With DFT-HSE06, we obtain for Ti6TaV7S26 (P-3, no. 147) a theoretical minimum vertical gap between the valence and conduction bands of 0.80 eV. With r²SCAN+rVV10, we obtain for AsS3 (R-3c) a theoretical minimum vertical gap between the valence and conduction bands of 2.43 eV. With DFT-HSE06, we obtain for RbPrF4 (Pnma, no. 62) (remark: 4f levels left out) a theoretical minimum vertical gap between the valence and conduction bands of 9.33 eV. With DFT-HSE06, we obtain for HfW2O8 (C2/m, no. 12) a theoretical minimum vertical gap between the valence and conduction bands of 4.90 eV. Calculations on AlTaN2 (P6_3/mmc, no. 194) with r²SCANh yield a theoretical minimum vertical gap between the valence and conduction bands of 2.20 eV, a theoretical electronic band gap E_g with SOC included of 1.68 eV, a calculated density of 10.47 g cm⁻³ and a ΔE vs. competing phases of 107 meV/atom. Calculations on beta-SiC with DFT-HSE06 yield a theoretical minimum vertical gap between the valence and conduction bands of 5.73 eV. As measured, it has a smallest direct gap of 6.0 eV (cubic, 300 K). Calculations on LiBiSe2 (R-3m, no. 166) with r²SCAN+rVV10 yield a theoretical minimum vertical gap between the valence and conduction bands of 1.34 eV. Calculations on NaTaOCl4 (C2, no. 5) with DFT-HSE06 yield a theoretical minimum vertical gap between the valence and conduction bands of 4.10 eV. With DFT-HSE06, we obtain for Lu3Al5O12 (Ia-3d, no. 230) a theoretical minimum vertical gap between the valence and conduction bands of 6.65 eV, a theoretical electronic band gap E_g with SOC included of 6.62 eV, a calculated density of 6.70 g cm⁻³ and a ΔE vs. competing phases of -27 meV/atom. Experiment gives it an optical gap of 7.28 eV (8 K, host exciton peak) and a density of 6.73 g/cm³ (garnet, single crystal). Calculations on Th3ZrO8 (Pm-3m, no. 221) with DFT-HSE06 yield a theoretical minimum vertical gap between the valence and conduction bands of 5.21 eV. Calculations on GaTiAsO6 (P321) with DFT-HSE06 yield a theoretical minimum vertical gap between the valence and conduction bands of 4.28 eV, a theoretical electronic band gap E_g with SOC included of 4.25 eV, a calculated density of 5.48 g cm⁻³ and a ΔE vs. competing phases of 59 meV/atom. Calculations on SrSn3O4 (P-62c, no. 190) with DFT-HSE06 yield a theoretical minimum vertical gap between the valence and conduction bands of 2.39 eV, a theoretical electronic band gap E_g with SOC included of 2.39 eV, a calculated density of 5.78 g cm⁻³ and a ΔE vs. competing phases of 81 meV/atom. Calculations on InAlTe2 (P63mc) with DFT-HSE06 yield a theoretical minimum vertical gap between the valence and conduction bands of 1.55 eV and a theoretical electronic band gap E_g with SOC included of 1.16 eV. With DFT-HSE06, we obtain for Tb2S3 (Pnma, no. 62) (remark: 4f levels left out) a theoretical minimum vertical gap between the valence and conduction bands of 1.50 eV and a theoretical electronic band gap E_g with SOC included of 1.44 eV. With DFT-HSE06, we obtain for Mg9Zn2As4Te5 (R-3m, no. 166) a theoretical minimum vertical gap between the valence and conduction bands of 1.91 eV. Calculations on Ba5Ge4S3 (P2_1/m, no. 11) with DFT-HSE06 yield a theoretical minimum vertical gap between the valence and conduction bands of 1.42 eV and a theoretical electronic band gap E_g with SOC included of 1.26 eV. With DFT-HSE06, we obtain for CsCuHfS3 (Cmcm) a theoretical minimum vertical gap between the valence and conduction bands of 1.65 eV and a theoretical electronic band gap E_g with SOC included of 1.64 eV. When it is measured, the band gap is 1.7 eV (powder, diffuse reflectance). With DFT-r2SCAN, we obtain for Sr2SbO2(PO4) (P21) a theoretical minimum vertical gap between the valence and conduction bands of 3.34 eV. Calculations on BaTaF7 (Pa-3) with DFT-HSE06 yield a theoretical minimum vertical gap between the valence and conduction bands of 8.11 eV. Calculations on ordered Mg0.5Cd0.5O (R-3m, no. 166) with DFT-HSE06 yield a theoretical minimum vertical gap between the valence and conduction bands of 3.44 eV, a calculated density of 6.27 g cm⁻³ and a ΔE vs. competing phases of 60 meV/atom. Calculations on Cs2HgCd2Te4 (Ibam, no. 72) with r²SCAN+rVV10 yield a theoretical minimum vertical gap between the valence and conduction bands of 1.76 eV. With DFT-HSE06, we obtain for BaIr4Sn2Sb10 (C2/m, no. 12) a theoretical minimum vertical gap between the valence and conduction bands of 0.25 eV and a theoretical electronic band gap E_g with SOC included of 0.29 eV. With DFT-HSE06, we obtain for Zn2GaF7 (P-1, no. 2) a theoretical minimum vertical gap between the valence and conduction bands of 6.64 eV and a theoretical electronic band gap E_g with SOC included of 6.60 eV. Calculations on full-Heusler Fe2TiGe (Fm-3m) with DFT-r2SCAN yield a theoretical minimum vertical gap between the valence and conduction bands of 0.56 eV. Calculations on ZnSnP2 (Pmc2_1, no. 26) with DFT-HSE06 yield a theoretical minimum vertical gap between the valence and conduction bands of 1.39 eV. When ZnSnP2 (I-42d) is measured, the band gap is 1.66 eV. With DFT-HSE06, we obtain for La4Ni2ThTe8 (I-4, no. 82) a theoretical minimum vertical gap between the valence and conduction bands of 1.24 eV. Calculations on Ag3AlSb2S6 (R-3, no. 148) with DFT-HSE06 yield a theoretical minimum vertical gap between the valence and conduction bands of 2.25 eV. With DFT-HSE06, we obtain for Ge3SiO (P3, no. 143) a theoretical minimum vertical gap between the valence and conduction bands of 0.94 eV. Calculations on cubic LaAlO3 (Pm-3m) with DFT-r2SCAN yield a theoretical minimum vertical gap between the valence and conduction bands of 4.14 eV. In experiments on LaAlO3 (R-3c), the band gap is 5.6 eV (single crystal, optical measurement). Calculations on Hf3GeO8 (P-43m) with DFT-HSE06 yield a theoretical minimum vertical gap between the valence and conduction bands of 6.13 eV and a theoretical electronic band gap E_g with SOC included of 6.10 eV. Calculations on CsSiAsTe (P-1, no. 2) with DFT-HSE06 yield a theoretical minimum vertical gap between the valence and conduction bands of 1.84 eV and a theoretical electronic band gap E_g with SOC included of 1.47 eV. Calculations on Ac2MgTiS6 (P21/c) with DFT-HSE06 yield a theoretical minimum vertical gap between the valence and conduction bands of 1.96 eV.